First-principles data

Ge2SSe (space group R-3m); DFT (PBEsol); B_0: 69 GPa
orthorhombic Fe2Pt3Ni3 (space group Pmmm, orthorhombic); MACE-MPA-0 (machine-learned potential); B_0: 213 GPa
zinc-blende HgSe (space group F-43m); PET-OMat-S (machine-learned potential); B_0: 39 GPa [experimental value: bulk modulus 48.3 GPa]
trigonal YLuO3 (space group P-3m1, trigonal); DFT (PBEsol); B_0: 160 GPa
GaBAsSb (space group R3m); MACE-MPA-0 (machine-learned potential); B_0: 57 GPa
monoclinic MgZn5O6 (space group Cm, monoclinic); DFT (PBE); B_0: 127 GPa
orthorhombic NbTi3Si2Ge2 (space group Pmm2, orthorhombic); PET-OMAD-S (machine-learned potential); B_0: 142 GPa
trigonal In3GaAs4 (space group P3m1, trigonal); DFT (PBEsol); B_0: 58 GPa
trigonal InScN2 (space group P3m1, trigonal), at the lattice parameters of InAlN2; PET-MAD-S 1.6 (machine-learned potential); B_0: 252 GPa
monoclinic TaNbW2 (space group C2/m, monoclinic); PET-OMat-S (machine-learned potential); B_0: 234 GPa
rhombohedral CaZnO2 (space group R3m, rhombohedral); DFT (PBEsol); B_0: 100 GPa
rhombohedral CdSnSbBi (space group R3m, rhombohedral); PET-OMAD-S (machine-learned potential); B_0: 37 GPa
trigonal GaB3As4 (space group P3m1, trigonal); MACE-MPA-0 (machine-learned potential); B_0: 107 GPa
cubic CaB6 (space group Pm-3m, cubic); PET-OMAD-S (machine-learned potential); B_0: 142 GPa [experimental value: bulk modulus 170 GPa (powder, synchrotron XRD in a diamond anvil cell at room temperature)]
Ca3AsBr3 (space group Pm-3m), on the lattice of Ca3AsCl3; DFT-LDA; B_0: 60 GPa
Ca2In2O5 (space group C2/c); r2SCAN meta-GGA; B_0: 117 GPa
hexagonal CdMg7 (space group P-6m2, hexagonal); PET-OMat-S (machine-learned potential); B_0: 35 GPa
trigonal HgMgS2 (space group P3m1, trigonal); PBE+D3(BJ); B_0: 58 GPa
cubic PdSe2 (space group Pa-3, cubic); rVV10; B_0: 82 GPa
monoclinic PtNi3Al4 (space group Pm, monoclinic); MACE-MPA-0 (machine-learned potential); B_0: 158 GPa
tetragonal MnFeCo (space group I4mm, tetragonal); MEAM (force field); B_0: 175 GPa
rhombohedral Ti3VC2N2 (space group R-3m, rhombohedral); PET-OMAD-S (machine-learned potential); B_0: 274 GPa
tetragonal Na2Al2SiSb (space group P4mm, tetragonal); PET-OMat-S (machine-learned potential); B_0: 29 GPa
SnGeSi2O8 (space group P2/m); DFT (PBEsol); B_0: 255 GPa
trigonal HfTi2N3 (space group P-3m1, trigonal); PET-MAD-S 1.6 (machine-learned potential); B_0: 236 GPa
fluorite-type PtAl2; WC; B_0: 132 GPa
orthorhombic Ge2N2O (space group Imm2, orthorhombic); PBE+D3(BJ); B_0: 70 GPa
cubic Li2CdPb (space group Fm-3m, cubic); DFT (PBEsol); B_0: 37 GPa
cubic LiCa2Ga (space group Fm-3m, cubic); DFT (PBEsol); B_0: 31 GPa
hexagonal InGaSe2 (space group P6_3mc, hexagonal); PBE+D3(BJ); B_0: 29 GPa
tetragonal YScN2 (space group P4/mmm, tetragonal); SevenNet-0 (machine-learned potential); B_0: 187 GPa
trigonal InAlPSb (space group P3m1, trigonal); PBE+D3(BJ); B_0: 58 GPa